Simulation summary

tetragonal As2 Bi1 Ga4 P1 (space group I-4) | PET-OMAD-S (machine-learned potential) | formation energy -0.2 eV/atom
Cu3AsS4 (space group Pmn21) | r²SCAN | lattice constant a 7.374 Å | lattice constant b 6.406 Å | lattice constant c 6.127 Å | density 4.519 g/cm³ | mean distance to the nearest neighbour 2.256 Å | shortest distance from S to its first shell of neighbours 2.237 Å [measured: a = 7.413, b = 6.44, c = 6.158 Å (diffraction, on the paper's own axes), density = 4.45 g/cm³ (enargite, specific gravity)]